Calculated properties

GGA-PBE predicts that Li2GaInO4 in C2221 has a volume of 13 Å^3/atom.

GGA-PBEsol gives SbVSe<sub>4</sub> in Imma, No. 74 a volume of 24 Å^3/atom.

In the lab, InLiF4 (Pbcn) shows a volume of 11.54 Å³/atom (diffraction). PET-MAD-S 1.6 (machine-learned potential) predicts that InLiF<sub>4</sub> in Cmmm, No. 65 has a volume of 12 Å^3/atom.

GGA-PBEsol gives GaInNSb in P3m1, No. 156 a volume of 21 Å^3/atom.

Experiment gives CsPbBr3 (Pm-3m) a volume of 40.45 Å³/atom (diffraction). PET-OMat-S (machine-learned potential) gives cubic caesium lead bromide a volume of 43 Å^3/atom.

In experiments on CoO2 (Cm), the volume is 10.12 Å³/atom (diffraction). rev-vdW-DF2 predicts that O1-cobalt(IV) oxide in P-3m1, No. 164 has a volume of 10 Å^3/atom.

GFN1-xTB (tight binding) predicts that Ge<sub>9</sub>Sn<sub>2</sub>C in Cm, No. 8 has a volume of 22 Å^3/atom.

r2SCAN meta-GGA gives ordered PbS<sub>0.5</sub>Te<sub>0.5</sub> in Cm, No. 8 a volume of 31 Å^3/atom.

GGA-PBE predicts that Ti3GeAs4O2 in P1 has a volume of 23 Å^3/atom.

GGA-PBEsol gives MnMo in Cmmm, No. 65 a volume of 13 Å^3/atom.

r2SCAN meta-GGA gives CrTiC<sub>2</sub> in R-3m, No. 166 a volume of 9 Å^3/atom.

GGA-PBE predicts that Al4SbAs2P in P-42m has a volume of 24 Å^3/atom.

rigid-ion Morse (force field) gives ordered Sr<sub>0.25</sub>Ca<sub>0.75</sub>O in C2/m, No. 12 a volume of 14 Å^3/atom.

Experiment gives TaS2 (Fmm2) a volume of 35.06 Å³/atom (diffraction). PBE+D3(BJ) predicts that TaS2 in R-3m has a volume of 19 Å^3/atom.

Measurements on PdSe (P42/mbc) find a volume of 19.50 Å³/atom (153 K, diffraction). PET-MAD-S 1.6 (machine-learned potential) gives palladium monoselenide in P6<sub>3</sub>/mmc, No. 194 a volume of 19 Å^3/atom.

PBE+D3(BJ) predicts that ordered Hf<sub>0.5</sub>Zr<sub>0.5</sub>S<sub>2</sub> in P-3m1, No. 164 has a volume of 22 Å^3/atom.